Calculations on AlGa₆Zn (#123) (at 10 GPa) with hybrid DFT (HSE06) yield a density of states within about 0.2 eV of the Fermi level of 0.313 states/eV per atom.
Calculations on HgGeTeO6 (P312) with DFT-PBEsol yield a mean electron mass of 0.19 electron masses.
Calculations on CrLiS₂ (#164) with RPA@r2SCAN (remark: not the ground state; doubtful: it includes the strain energy of another functional's geometry) yield an energy of formation of -1.30 eV per atom.
Calculations on LuAlC (Cmcm) with DFT (r2SCAN) yield a density of 7.728 g/cm³, a mean distance to the nearest neighbour of 2.157 Å, a lattice constant a of 3.333 Å, a lattice constant b of 11.29 Å, a lattice constant c of 4.886 Å and a mean distance from the Lu site to its 4 nearest neighbours of 2.407 Å.
Calculations on Ru2NiGa2 (I4mm) with MACE-MPA-0 (machine-learned potential) yield a shear modulus (Hill average) of 69.15 GPa, a Young's modulus (Hill average) of 185.4 GPa, an elastic constant C11 of 248.9 GPa, an elastic constant C12 of 153.9 GPa, an elastic constant C13 of 172.6 GPa and an elastic constant C33 of 251.2 GPa.
With HSE06+D3(BJ), we obtain for Al₃Ga₅Se₇S (#156) a calculated band gap of 1.75 eV.
Calculations on V2WO8 (P1) (P1 order with 75% unlike pairs) with PET-OMat-S (machine-learned potential) yield a bulk modulus of 76 GPa.
With vdW-DF3-opt1, we obtain for VGe₂ (#139) an elastic Debye temperature of 512.0 K.
Calculations on Ti₄MgCaO₁₀ (#38) with DFT-PBEsol yield a hole mass (harmonic mean over directions) of 2.233 m_e.
With evGW0@r2SCAN, we obtain for Cs2BaPb2Te4 (C2/m) a calculated band gap of 1.61 eV.
With rVV10, we obtain for dry ice (CO₂) (at 1 GPa) a lowest optical phonon at the zone centre (negative if imaginary) of 84.67 cm⁻¹.
With PET-OMat-S (machine-learned potential), we obtain for GeTi₃O₈ (#10) a volume of 10.5 Å³ per atom.
Calculations on Ca₂Cs₂PAs (#99) with hybrid DFT (HSE06) yield a lattice constant a of 5.143 Å, a lattice constant c of 8.212 Å, a density of 3.455 g/cm³ and a mean distance to the nearest neighbour of 3.194 Å.
Calculations on W3Se4 (P63/m) with GFN1-xTB (tight binding) (remark: doubtful: it relaxed to a cell whose proportions differ from the given one's by over 8%) yield a volume of 21.5 Å³ per atom.
Calculations on Al₂Co₃W (#123) with PBEsol+DMFT yield a largest lasting moment of a d shell in the paramagnet of 0.173 μB, a largest instantaneous moment of a d shell of 1.401 μB and a mass enhancement of the quasiparticles of 1.368.
With DFT-PBEsol, we obtain for GaZn₃Au₄Ca₂ (#115) (-3% uniaxial strain along [110]) (remark: doubtful) a density of states within about 0.2 eV of the Fermi level of 0.406 states/eV per atom.
Calculations on C₄H₅N₃O₂ (#1) (at 6 GPa) with BLYP+D3 yield a hole mass (harmonic mean over directions) of 1.482 m_e.
With PET-OMat-S (machine-learned potential), we obtain for HfZr4In (P4/mmm) a shear modulus (Hill average) of 29.85 GPa, a Young's modulus (Hill average) of 80.23 GPa, an elastic constant C11 of 125.5 GPa, an elastic constant C12 of 55.74 GPa, an elastic constant C13 of 75.62 GPa and an elastic constant C33 of 106.8 GPa.
Calculations on LaMgGa (P63/mmc) with hybrid DFT (HSE06) yield a volume of 26.0 Å³ per atom. When LaMgGa (P-62m) is measured, the volume is 25.56 Å³/atom (diffraction).
With DFT (r2SCAN), we obtain for Mo3S4 (R-3) a volume of 19.3 Å³ per atom. Measurements on it find a volume of 18.99 Å³/atom (diffraction).
With PET-OMat-S (machine-learned potential), we obtain for CoIn6 (P4/mmm) (-2% uniaxial strain along [100]) an energy relative to the unstrained cell of 1.029 meV/atom and a uniaxial stress, positive in tension of -0.684 GPa.
With DFT-PBEsol, we obtain for AgFeO2 (P63/mmc) (spins parallel) a lattice constant a of 2.820 Å, a lattice constant c of 12.55 Å, a density of 7.519 g/cm³ and a mean distance to the nearest neighbour of 1.967 Å. Experimentally, AgFeO2 (P63/mmc) has a = 3.039, c = 12.395 Å. Experimentally, AgFeO2 (delafossite, R-3m) has a density of 6.39 g/cm³ (single crystal, Berman balance in toluene).
With DFT (r2SCAN), we obtain for Au₂Ti (#191) an elastic Debye temperature of 217.1 K.
Calculations on GaMn₂Re (#225) with DFT-PBEsol (remark: without LO-TO splitting) yield a top optical phonon of 314 cm⁻¹.